{"compound": "YFBr2", "space_group": "P63/mmc", "system": "sheet, 1 layer", "method": "DFT-LDA", "theoretical E_g^dir [eV]": 3.765}
{"compound": "SnGe2SeTe2", "space_group": "Cm", "method": "HSE", "theoretical E_g^dir [eV]": 0.446}
{"compound": "VZnAgO4", "system": "(100) surface slab, ca. 8 Å thick, outermost oxygen exchanged for selenium", "method": "HSE", "theoretical E_g^dir [eV]": 2.439}
{"compound": "half-Heusler CdNaAs (1 1 0) surface", "system": "t_film = 4.6 Å", "method": "SCAN+rVV10", "theoretical E_g^dir [eV]": 0.778}
{"compound": "Cs3H2F (1 0 0) surface", "space_group": "I4/mmm", "system": "t_film = 6.5 Å", "method": "HSEsol", "theoretical E_g^dir [eV]": 2.646}
{"compound": "GaIn4AsSb4 (11-20) surface", "space_group": "R3m", "system": "t_film = 4.5 Å", "method": "HSE", "theoretical E_g^dir [eV]": 1.930}
{"compound": "FeSeS (0 0 1) surface", "space_group": "P2_13", "system": "t_film = 11.0 Å", "method": "r²SCAN", "theoretical E_g^dir [eV]": 0.976}
{"compound": "SrSnS2", "space_group": "Pmn21", "system": "(100) surface, 4.1 Å film", "method": "HSE", "theoretical E_g^dir [eV]": 2.729}
{"compound": "ZnKP (11-20) surface", "space_group": "P6_3/mmc", "system": "t_film = 10.1 Å", "method": "rVV10", "theoretical E_g^dir [eV]": 1.008}
{"compound": "ordered PtS0.5Se1.5", "space_group": "P2_1/m", "method": "r2SCAN+SOC", "remark": "doubtful: the gap is so narrow that the bands may be crossed or inverted", "theoretical E_g^dir [eV]": 0.263}
{"compound": "MgLiCl2Br", "space_group": "P2_1/m", "method": "HISS+SOC", "theoretical E_g^dir [eV]": 6.670, "orientationally averaged effective hole mass (harmonic average) [m_0]": 1.306}
{"compound": "ordered PtS1.5Se0.5", "space_group": "Cm", "system": "two-dimensional (2D) nanosheet, 1-layer", "method": "r2SCAN+D3(BJ)+SOC", "theoretical E_g^dir [eV]": 1.883}
{"compound": "HgAg2GeSe2Te2 (1 1 0) surface", "space_group": "Fmm2", "system": "t_film = 12.3 Å", "method": "GGA-PBEsol", "remark": "doubtful: the cells may differ in a second way, such as a distortion that only some of them made, so their differences needn't come from the stated change", "theoretical E_g^dir [eV]": 0.711}
{"compound": "AlIn4P2As3 (0 1 0) surface", "space_group": "Cm", "system": "t_film = 8.4 Å", "method": "r²SCAN", "theoretical E_g^dir [eV]": 1.550}
{"compound": "BiNa3 (0001) surface", "space_group": "P-3c1", "system": "t_film = 14.4 Å", "method": "HSE12s+SOC", "remark": "doubtful: the gap is so narrow that the bands may be crossed or inverted", "theoretical E_g^dir [eV]": 0.043, "experimental value": "BiNa3 (bilayer (two triple layers), (001) oriented, P63/mmc): band gap 0.41 eV (few layers, film, 2 layers, 5 K, scanning tunnelling spectroscopy)"}
{"compound": "Al3B2As5 (1 0 0) surface", "space_group": "Imm2", "system": "t_film = 3.7 Å", "method": "PBEsol+D3", "theoretical E_g^dir [eV]": 1.468}
{"compound": "AgF", "space_group": "P63/mmc", "system": "(10-10) surface, 13.2 Å film", "method": "HSE", "remark": "doubtful", "theoretical E_g^dir [eV]": 1.285, "experimental value": "bulk AgF (Fm-3m): smallest direct gap 4.63 eV (single crystal, direct transition at zone centre)"}
{"compound": "ULa2O6", "space_group": "P-3m1", "system": "(11-20) surface, 7.8 Å film", "method": "HSE", "theoretical E_g^dir [eV]": 3.245}
{"compound": "TaNa2RbSe4 (1 0 0) surface", "space_group": "I-42m", "system": "t_film = 7.5 Å", "method": "HSE", "theoretical E_g^dir [eV]": 3.075}
{"compound": "Ge5SSe3Te", "space_group": "R3m", "system": "(11-20) surface, 7.9 Å film", "method": "HSE", "theoretical E_g^dir [eV]": 1.430}
{"compound": "MoYN3", "space_group": "Ama2", "method": "HSE", "theoretical E_g^dir [eV]": 2.341}
{"compound": "Zr2HfS3Se3", "space_group": "R3", "method": "rVV10", "theoretical E_g^dir [eV]": 1.300}
{"compound": "TiZrHf3Se10", "space_group": "Cm", "system": "two-dimensional (2D) nanosheet, 2L", "method": "TM", "theoretical E_g^dir [eV]": 0.283}
{"compound": "AsP", "space_group": "P21/m", "system": "sheet, 2 layers", "method": "r2SCAN+D3(BJ)", "theoretical E_g^dir [eV]": 1.252, "experimental value": "bulk AsP (alloy, Cmce): band gap 0.23 eV (FTIR absorption)"}
{"compound": "Ag2MgSiSSe3 (0 1 0) surface", "space_group": "Cm", "system": "t_film = 16.2 Å", "method": "HSE", "theoretical E_g^dir [eV]": 2.256}
{"compound": "Cs2Tl3Cl5", "space_group": "C2/m", "system": "(010) surface, 6.8 Å film", "method": "HSEsol", "theoretical E_g^dir [eV]": 3.762}
{"compound": "ZnLaPO (1 0 0) surface", "space_group": "P4/nmm", "system": "t_film = 10.0 Å", "method": "r2SCAN+rVV10", "theoretical E_g^dir [eV]": 1.414, "experimental value": "bulk ZnLaPO (P4/nmm): band gap 1.5 eV (approximate)"}
{"compound": "rock-salt SrS (1 1 0) surface", "system": "t_film = 8.4 Å", "method": "r²SCAN", "theoretical E_g^dir [eV]": 2.763, "experimental value": "bulk SrS (NaCl type, Fm-3m): smallest direct gap 4.83 eV (single crystal, 2 K, direct gap at X point)"}
{"compound": "Zn3Mg3S5Se (0 1 0) surface", "space_group": "Cm", "system": "t_film = 5.9 Å", "method": "HSE", "theoretical E_g^dir [eV]": 3.654}
{"compound": "ordered K0.5Na0.5C (0 1 0) surface", "space_group": "Pnma", "system": "t_film = 13.6 Å", "method": "r²SCAN", "theoretical E_g^dir [eV]": 4.106}
{"compound": "Pb3S2Se (0 1 0) surface", "space_group": "P2_1/m", "system": "t_film = 12.0 Å", "method": "HSE", "theoretical E_g^dir [eV]": 1.838}
{"compound": "Bi2AcLi2Rb", "space_group": "P-3m1", "method": "HSE", "theoretical E_g^dir [eV]": 1.236}